Computed values

Crystal & Space group & System & lab value & Theory & Remark & Result \\
\hline
Zr$_2$MnZn & P4/mmm & - & - & AM05 & - & density of states N(E) averaged over approximately E$_F$ ± 0.4 eV 0.779 states/eV per atom \\
ZrSn & Cmcm & - & - & r2SCAN meta-GGA & - & density of states N(E) averaged over approximately E$_F$ ± 0.4 eV 0.452 states/eV per atom \\
AgAl & P2$_1$/m & - & - & r2SCAN-L & - & density of states N(E) averaged over approximately E$_F$ ± 0.4 eV 0.240 states/eV per atom \\
Nb$_5$V$_5$Cr$_2$ & Pmmm & periodic 1/1 multilayer & - & AM05 & - & density of states N(E) averaged over approximately E$_F$ ± 0.4 eV 1.303 states/eV per atom \\
ZrNbFe & Pmmn & periodic 2/2 multilayer & - & DFT (PBEsol) & - & density of states N(E) averaged over approximately E$_F$ ± 0.4 eV 0.898 states/eV per atom; spin polarization near the Fermi level 1.59 %; maximum local spin moment 0.913 Bohr magnetons; magnetocrystalline anisotropy energy E$_{MCA}$ (positive favors an easy axis) 0.010 meV atom⁻¹; magnetocrystalline anisotropy energy density (positive for an easy axis) 0.103 MJ/m³; orbital moment m$_{orb}$ of the most strongly magnetic element 0.020 Bohr magnetons \\
Y2RuZnC & P4/mmm & - & - & r2SCAN meta-GGA & - & density of states N(E) averaged over approximately E$_F$ ± 0.4 eV 0.335 states/eV per atom \\
TaWCo$_8$Cu$_2$ & P$\bar{4}$m2 & periodic 1/1 multilayer & - & MS2 & - & density of states N(E) averaged over approximately E$_F$ ± 0.4 eV 1.247 states/eV per atom \\
TaSi2 & Fddd & - & TaSi2 (P6222): Poisson's ratio 0.1892 (single crystal, resonant ultrasound spectroscopy); TaSi2 (P6422): shear modulus 151 GPa (295 K, resonant ultrasound spectroscopy), Young's modulus 359 GPa (295 K, resonant ultrasound spectroscopy) & r2SCAN meta-GGA & - & density of states N(E) averaged over approximately E$_F$ ± 0.4 eV 0.253 states/eV per atom; polycrystalline shear modulus in the Voigt-Reuss-Hill approximation 130.1 GPa; polycrystalline Young's modulus (Hill) 313.0 GPa; VRH Poisson's ratio 0.203; longitudinal sound velocity v$_l$ (polycrystalline) 6.222 km/s; speed of sound (shear waves, polycrystal) 3.798 km/s \\
TiTaCu & P4/nmm & - & - & r2SCAN+SOC & - & density of states N(E) averaged over approximately E$_F$ ± 0.4 eV 0.894 states/eV per atom \\
AlGaSnBi2 & P4/nmm & 1 + 1 superlattice & - & r2SCAN meta-GGA & doubtful: this method may have relaxed the cell to another structure than the given one & density of states N(E) averaged over approximately E$_F$ ± 0.4 eV 0.423 states/eV per atom \\
ErIrSi$_3$ & I4mm & - & - & DFT (PBEsol) & - & density of states N(E) averaged over approximately E$_F$ ± 0.4 eV 1.316 states/eV per atom; spin polarization near the Fermi level -79.30 %; maximum local spin moment 2.471 Bohr magnetons \\
Ir$_3$Si$_2$ & P$\bar{3}$m1 & - & - & r2SCAN meta-GGA & - & density of states N(E) averaged over approximately E$_F$ ± 0.4 eV 0.201 states/eV per atom \\
iron pernitride & Pnnm & - & - & HSE06 hybrid DFT & - & density of states N(E) averaged over approximately E$_F$ ± 0.4 eV 0.168 states/eV per atom \\
TiTaNbCo & F$\bar{4}$3m & - & - & MVS & - & density of states N(E) averaged over approximately E$_F$ ± 0.4 eV 0.991 states/eV per atom \\
Co$_2$NiPdSi$_4$ & P1 & periodic 1/1 multilayer & - & r2SCAN meta-GGA & - & density of states N(E) averaged over approximately E$_F$ ± 0.4 eV 0.351 states/eV per atom \\
MoWB & P4/mbm & periodic 1/1 multilayer & - & HSE06 hybrid DFT & - & density of states N(E) averaged over approximately E$_F$ ± 0.4 eV 0.439 states/eV per atom \\